DFT results

| compound | space group | case | theory | result | observed |
|---|---|---|---|---|---|
| Pd | Fm3̄m, cubic | +3.6% [110] uniaxial strain | DFT (LDA) | density of states within about 0.2 eV of the Fermi level 2.069 states/eV per atom; mean Fermi velocity 3.101 10⁵ m/s; Drude plasma energy (mean over directions) 7.753 eV; resistivity times mean free path, ρλ (mean over directions) 3.928 10⁻¹⁶ Ω m²; energy relative to the unstrained cell 6.522 meV/atom; uniaxial stress, positive in tension 3.408 GPa | unstrained Pd (Fm-3m): plasma energy = 5.46 eV (Drude fit by eye to infrared optical constants) |
| AlAu3 | Pm-3m | - | HISS | density of states within about 0.2 eV of the Fermi level 0.248 states/eV per atom; mean Fermi velocity 13.63 10⁵ m/s | - |
| intermetallic Cu₂Sn₃ | P3̄m1, trigonal | - | DFT (r2SCAN) | density of states within about 0.2 eV of the Fermi level 0.381 states/eV per atom; Drude plasma energy (mean over directions) 8.712 eV; Drude plasma energy (in the basal plane) 8.031 eV; Drude plasma energy (along c) 9.934 eV; resistivity times mean free path, ρλ (mean over directions) 8.272 10⁻¹⁶ Ω m²; resistivity times mean free path, ρλ (in the basal plane) 9.575 10⁻¹⁶ Ω m² | - |
| VSeTe | C2/m, monoclinic | - | BEEF-vdW | density of states within about 0.2 eV of the Fermi level 0.523 states/eV per atom; spin polarisation near the Fermi level 9.95 %; largest spin moment on one atom 1.268 μB | - |